{"formula": "TiIr2PtSi4", "sg": "Pm", "case": "-2% uniaxial strain along [010]", "xc": "r2SCAN", "lattice parameter along the a axis [angstrom]": 5.776, "length of lattice vector b [angstrom]": 3.610, "unit cell dimension c [angstrom]": 6.068, "ρ [g/cc]": 10.08, "average nearest-neighbour interatomic distance [angstrom]": 2.414, "minimum first-shell distance around Ti [angstrom]": 2.584}
{"formula": "Ni4AgCuSn2", "sg": "R-3m", "xc": "PBEsol", "heat of formation [eV atom⁻¹]": -0.13}
{"formula": "In2GaP3", "sg": "Imm2", "xc": "PBEsol", "hole conductivity effective mass (directional harmonic mean) [m0]": 0.144}
{"formula": "SrAu₅", "sg": "P6/mmm", "xc": "PBE", "cell volume per atom [Å³ per atom]": 21.9, "measured": "volume 21.10 Å³/atom (diffraction)"}
{"formula": "ordered Hg₀.₅Zn₀.₅S", "sg": "R3m", "xc": "PBEsol", "cell volume per atom [Å³ per atom]": 22.2}
{"formula": "HfNbTi₂O₈", "sg": "Cmm2", "xc": "LDA", "highest spin magnetic moment among all atomic sites [μ_B]": 0.000}
{"formula": "silicon dioxide", "sg": "Ima2", "xc": "HSE06@PBE", "calculated band gap E_g [eV]": 7.35, "measured": "SiO2 (hexagonal, P3121): band gap 8.9 eV (direct)"}
{"formula": "Pb₂MgS₂Se", "sg": "P3̄m1", "case": "under biaxial strain of +3% in the (0001) plane", "xc": "rev-vdW-DF2", "remark": "doubtful", "lowest ω_opt(Γ) (< 0 if imaginary) [1/cm]": -254.3}